{"formula": "Ca2Au2PSb(11-20) surface", "sg": "No. 156", "case": "6.7 Å film", "xc": "HSE06", "computed smallest direct gap [eV]": 1.811}
{"formula": "PbAt2", "sg": "R-3m", "case": "sheet, 3 layers", "xc": "HISS+SOC", "computed smallest direct gap [eV]": 1.024}
{"formula": "GaAl3N2P2(11-20) surface", "sg": "No. 156", "case": "7.0 Å film", "xc": "HSE06", "computed smallest direct gap [eV]": 2.325}
{"formula": "YFBr2", "sg": "No. 71", "case": "freestanding sheet, 3 layers", "xc": "HSE06+D3", "computed smallest direct gap [eV]": 5.116}
{"formula": "CsIBr2(10-10) surface", "sg": "No. 166", "case": "3.7 Å film", "xc": "HSE06", "remark": "doubtful: a label or description may not fit the structure that was computed", "computed smallest direct gap [eV]": 3.696}
{"formula": "InGa3AlSb5(010) surface", "sg": "No. 8", "case": "6.6 Å film", "xc": "HISS+SOC", "computed smallest direct gap [eV]": 0.893}
{"formula": "Ba2NH", "sg": "P-3m1", "case": "(11-20) surface, 3.9 Å film", "xc": "LDA", "computed smallest direct gap [eV]": 1.127}
{"formula": "NaAlSe2(100) surface", "sg": "No. 140", "case": "3.8 Å film", "xc": "PBEsol", "computed smallest direct gap [eV]": 3.044}
{"formula": "Ag2HgGeS3Te(010) surface", "sg": "No. 8", "case": "8.0 Å film", "xc": "HISS", "computed smallest direct gap [eV]": 2.578}
{"formula": "In2S(10-10) surface", "sg": "No. 157", "case": "11.4 Å film", "xc": "HSE06", "computed smallest direct gap [eV]": 0.567}
{"formula": "MgCdZn2Se4(010) surface", "sg": "No. 8", "case": "4.1 Å film", "xc": "HSE06", "computed smallest direct gap [eV]": 3.351}
{"formula": "Fr2RbSb", "sg": "No. 194", "xc": "HSE06", "computed smallest direct gap [eV]": 0.500}
{"formula": "TeSe", "sg": "P212121", "case": "(010) surface, 6.6 Å film", "xc": "HSEsol", "computed smallest direct gap [eV]": 0.974, "experimental value": "bulk Se0.5Te0.5 (alloy, P3121): optical gap 0.75 eV (approximate, nominal composition, optical absorption)"}
{"formula": "alpha-UO3(10-10) surface", "sg": "No. 164", "case": "19.5 Å film", "xc": "rVV10+U", "computed smallest direct gap [eV]": 1.786, "experimental value": "bulk UO3 (P21): band gap 2.17 eV (experimental value quoted from Idriss)"}
{"formula": "HgZn2S3(110) surface", "sg": "No. 36", "case": "7.6 Å film", "xc": "HSE06", "computed smallest direct gap [eV]": 2.829}
{"formula": "wurtzite MgS", "sg": "P63mc", "case": "(11-20) surface, 10.1 Å film", "xc": "GW (G₀W₀@r2SCAN)", "computed smallest direct gap [eV]": 5.800}